Q: What does evGW@r2SCAN give for CsKH2S2 (Pm)?
A: The computed direct band gap is 6.389 eV.

Task: estimate the GW (G0W0 from HSE06) result for Ti3S4Se2 (P3m1) (on the lattice of Hf3S4Se2).
Answer: computed direct band gap 1.095 eV

Q: What does HSE12 give for Mg3N2 (P6_3/mmc) (-0.75% biaxial strain in the (0001) plane)?
A: The computed direct band gap is 2.990 eV, the E_strained − E_unstrained is 1.344 meV per atom and the average in-plane normal stress (+ tensile, − compressive) is -2.353 GPa.
Experimentally, unstrained Mg3N2 (anti-bixbyite, Ia-3) has a band gap of 2.8 eV.

Q: What does HSE give for marcasite-type RuAs2 (Pnnm)?
A: The computed direct band gap is 1.544 eV.

Q: What does revTPSS give for In2GaAlN4 (P-42m) (-3% biaxial strain in the (001) plane, other dimensions held)?
A: The computed direct band gap is 0.877 eV.

Task: estimate the HSE result for SrAl2C2 (P-3m1).
Answer: computed direct band gap 2.154 eV

Task: estimate the HSE result for Cd3MgS3Te (P3m1).
Answer: computed direct band gap 1.020 eV

Task: estimate the HSE result for Sc3TaO7 (C222_1).
Answer: computed direct band gap 5.155 eV

Q: What does GW (G0W0 from r2SCAN) give for Mg2Cd3Se5 (R-3m)?
A: The computed direct band gap is 1.246 eV.

Q: What does RS-DDH give for C3BrN (P2_1/m)?
A: The computed direct band gap is 6.257 eV.

Q: What does r²SCAN give for ferroelectric LiTaO3 (R3c) (-1.6% biaxial strain in the (10-10) plane)?
A: The computed direct band gap is 4.421 eV.
In experiments on unstrained LiTaO3 (R3c), the smallest direct gap is 4.9 eV (298 K).

Q: What does HSE give for YAlN2 (C2/m)?
A: The computed direct band gap is 3.104 eV.

Q: What does DD-RSH-CAM give for NaBa4CuC2O10 (I-42m) (at 12 GPa)?
A: The computed direct band gap is 5.994 eV.

Task: estimate the HSE result for RbNaTeCl6 (P312) (-3.6% uniaxial strain along [1-100]).
Answer: computed direct band gap 3.983 eV

Task: estimate the SG4 result for Ba2STe (P4/mmm).
Answer: computed direct band gap 1.571 eV

Task: estimate the HSE result for GaAl3Sb4 (R3m).
Answer: computed direct band gap 1.287 eV

Task: estimate the optB86b-vdW result for K4SiGeP4 (I222) (+1% uniaxial strain along [001]).
Answer: computed direct band gap 1.480 eV

Q: What does DD-RSH-CAM give for SrO2 (Cmcm) (+2% biaxial strain in the (001) plane, other dimensions held)?
A: The computed direct band gap is 7.488 eV.

Q: What does LDA give for wurtzite InP (P63mc) (+1.5% uniaxial strain along [1-100])?
A: The computed direct band gap is 0.371 eV.
Measurements on InP (P63mc) find a band gap of 1.42 eV (nanostructure, 300 K, photoluminescence).

Q: What does LDA give for SrMg3S4 (P4/mmm)?
A: The computed direct band gap is 2.061 eV.

Task: estimate the PBEsol+D3(BJ) result for Ga4P3As (P3m1) (-1% biaxial strain in the (11-20) plane).
Answer: computed direct band gap 0.892 eV

Q: What does LC-ωPBE give for Al5N3O3 (Pmm2)?
A: The computed direct band gap is 10.85 eV.

Task: estimate the LC-ωPBE result for ZnAlAsS (R3m).
Answer: computed direct band gap 6.970 eV

Q: What does HISS give for Zn2Sn2As3Sb (C2) (-0.8% biaxial strain in the (001) plane)?
A: The computed direct band gap is 0.905 eV, the E_strained − E_unstrained is 1.247 meV per atom and the average in-plane normal stress (+ tensile, − compressive) is -0.948 GPa.